monoclinic Ba2GaSnN (P2_1/m, No. 11) by r²SCAN+rVV10 -> mean net atomic charge of Ba from Bader analysis 1.32 e, mean net atomic charge of Ga from Bader analysis 0.18 e, mean net atomic charge of Sn from Bader analysis -1.12 e, mean net atomic charge of N from Bader analysis -1.70 e
monoclinic Ba2PtP2 (C2/m, No. 12) by r²SCAN+rVV10 -> shear modulus G 32.8 GPa, modulus of elasticity 83.7 GPa, Poisson's ratio 0.27, theoretical density 6.69 g/cc, bulk modulus (K) 61.6 GPa, universal elastic anisotropy (A_U) 0.18
tetragonal Sr2NpO2N2 (I4/mmm, No. 139) by r2SCAN meta-GGA -> number of 2p electrons per nitrogen atom in filled states 3.9, nitrogen 2p band centre (filled states only, valence band top at zero) -2.51 eV
monoclinic ScMg5 (C2/m, No. 12) by r2SCAN meta-GGA -> average Bader volume per Sc atom 18.9 Å3, average Bader volume per Mg atom 23.6 Å3
monoclinic ordered In0.5Ga0.25Al0.25Te (C2, No. 5) by HSE06 hybrid DFT -> calculated band gap 0.79 eV
RbKSnSe3 (P-1) by HSE06 hybrid DFT -> calculated band gap 2.64 eV
triclinic BiNiO3 (P-1, No. 2) by HSE06 hybrid DFT -> largest sphere-integrated Ni moment magnitude 1.69 Bohr magnetons; vs lab value: ordered moment = 1.76 μB (for Ni, 5 K, neutron powder diffraction)
BiCu5S4 (Pmmn) by r2SCAN meta-GGA -> mean net atomic charge of Bi from Bader analysis 1.06 e, mean net atomic charge of Cu from Bader analysis 0.48 e, mean net atomic charge of S from Bader analysis -0.86 e
monoclinic VNiPd (C2/m, No. 12) by r2SCAN meta-GGA (remark: metallic, and in good metals electrons carry most of the heat) -> B/G 2.84, compressional wave velocity 5.58 km/s, shear wave velocity 2.73 km/s, Debye-averaged speed of sound 3.07 km/s, Debye temperature 391 K, minimum phonon thermal conductivity 1.1 W/m·K
tetragonal In3CrF6 (P4/mnc, No. 128) by r²SCAN+U -> cell volume per atom 17.4 A^3/atom
SmGdO2Cl2 (P4mm) by HSE06 hybrid DFT (remark: 4f levels left out) -> calculated minimum direct energy gap 6.21 eV
trigonal AgBiZnF6 (P-31c, No. 163) by r2SCAN meta-GGA -> energy separation between the two highest valence bands 0.00 eV
tetragonal HfRh4Zn3 (P4/mmm, No. 123) by r2SCAN meta-GGA -> mean net atomic charge of Hf from Bader analysis 1.74 e, mean net atomic charge of Rh from Bader analysis -0.72 e, mean net atomic charge of Zn from Bader analysis 0.38 e
monoclinic Co8O2(TeO6)(AsO4)2 (P2_1/c, No. 14) by r²SCAN+U -> θ_CW -79 K
orthorhombic FrPdH (Cmcm, No. 63) by r²SCAN+rVV10 -> calculated band gap 1.17 eV
La6NiGe2S14 (P3) by r2SCAN meta-GGA -> energy separation between the spin-up and spin-down valence band maxima 0.12 eV, E_CBM(opposite spin) − E_CBM 0.53 eV
orthorhombic Pt6Cu5Ge (Cmmm, No. 65) by r2SCAN meta-GGA -> Drude plasma frequency 5.92 eV, v_F,rms 7.02 ×10⁵ m/s, figure of merit ρ_0λ 10.3 ×10⁻¹⁶ Ω m², minimum plasma frequency 5.36 eV, largest principal plasma frequency 6.61 eV, product of resistivity and electron mean free path along the most favourable axis 8.72 ×10⁻¹⁶ Ω m²
trigonal PbInNpCl6 (P-31c, No. 163) by r²SCAN+U -> total magnetic moment per atom 0.44 μB per atom
hexagonal EuAgAs (P6_3/mmc, No. 194) by r2SCAN meta-GGA -> DOS at the Fermi level 0.10 per eV per atom
monoclinic Y2Ti4Cu3N3 (C2/c, No. 15) by r2SCAN meta-GGA -> average Bader volume per Y atom 14.5 Å3, average Bader volume per Ti atom 10.1 Å3, average Bader volume per Cu atom 19.6 Å3, average Bader volume per N atom 12.3 Å3
Ba3Mo2O9 (R-3c) by r²SCAN shifted to the HSE06 gap -> static refractive index n(0) 2.12, electronic dielectric constant 4.49, index of refraction at 589 nm 2.18, long-wavelength birefringence 0.119, birefringence Δn at 589 nm 0.132, Abbe value 26
LaYZn2Ga2 (P3m1) by r2SCAN meta-GGA -> DOS at the Fermi level 0.15 per eV per atom
tetragonal Hf6AlSn (P4/mmm, No. 123) by r2SCAN meta-GGA -> ratio of absorption cross-section to particle volume for a small sphere suspended in water at wavelengths of 400 to 700 nm 15 μm²/μm³, ratio of absorption cross-section to particle volume for a small sphere suspended in water at wavelengths of 700 to 1350 nm 4.0 μm²/μm³
tetragonal Y2PtCu3Al4 (P-4m2, No. 115) by r2SCAN meta-GGA -> CIELAB lightness 79, colour parameter a* 8, b* (CIELAB color) 15, chroma C* 17